According to r²SCAN+rVV10, PtGaSn in F-43m has a D_calc of 10.75 g/cm3, an energy relative to competing phases of -2 meV per atom, a cohesive energy (E_coh) of 4.75 eV atom⁻¹ and a density of states at the Fermi level of 0.30 per eV per atom.
According to r²SCAN+rVV10, the (111) Ag5Cd3 surface in C2/m has a vacuum work function of 4.33 eV.
At the r²SCAN+rVV10 level, PtIn6Ge2O9 in Fm-3m shows a net magnetization of 0.00 μB/atom.
At the r²SCAN level, YPd5Te in P4/mmm shows a G of 35 GPa and a Young modulus of 96 GPa.
At the r²SCAN level, an isolated H solute atom in Ti5Si2C3 MAX phase shows a heat of solution of hydrogen on the carbon sublattice of 0.85 eV, an enthalpy of solution of H substituting for C at the solubility limit of 1.57 eV and a ΔV per H-for-C substitution of -0.8 Å3.
At the G₀W₀@r²SCAN level, monoclinic nickel(II) tungstate (start: r²SCAN) shows a QP gap E_g from r2SCAN-based G0W0 of 3.48 eV, a smallest direct QP gap between same-spin bands from single-shot GW on r2SCAN of 3.55 eV, an exchange splitting of the conduction band minimum from G0W0 on top of r2SCAN of 0.00 eV and a spin splitting ΔE_VBM (G₀W₀/r²SCAN) of 0.00 eV. Experimentally, it has a band gap of 2.97 eV (wolframite).
According to r²SCAN, Fe8Co in R-3 has a D_calc of 8.02 g/cm3, an energy relative to competing phases of 5 meV per atom, a cohesive energy (E_coh) of 4.73 eV atom⁻¹ and a density of states at the Fermi level of 0.66 per eV per atom.
At the r²SCAN level, the (111) Ba2Nb2O7 surface in C2/m (remark: perhaps lowered by a distortion) shows a surface formation energy of 0.53 J m-2.
According to r²SCAN+rVV10, the (0001) surface of SrGa2Sb2O7 in R32 has a surface formation energy of 0.89 J m-2.
According to r²SCAN, cubic spinel CdV2O4 has a cell volume per atom of 11.7 Å³ per atom. Experiment gives it a volume of 11.74 Å³/atom (diffraction).
According to the study of adsorption in HSE06 (starting from r²SCAN's structures), the (110) CaPt4In6 surface in I-42m has a HSE06 adsorption energy of H of -0.683 eV, a HSE06 adsorption energy of CO of -1.49 eV and a HSE06 adsorption energy of H relative to that of CO of 0.81 eV.
At the HSEsol level, Ag15PbCdIn15Se16S16 in C2 (without spin polarization) shows a cell volume per atom of 25.7 Å³ per atom.
According to r²SCAN, CaMg6O(AsO4)4 in R-3m has a D_calc of 3.95 g/cm3 and a cohesive energy (E_coh) of 4.75 eV atom⁻¹.
At the r²SCAN level, the (010) RbCu2VS4 surface in Ama2 shows a VBM depth below vacuum of 4.34 eV.
According to r²SCAN+rVV10, MgTi4N5 in Immm has a G of 205 GPa and a Young modulus of 492 GPa.
At the r²SCAN level, Cu6Al5 in Cmm2 shows an incompressibility of 132 GPa.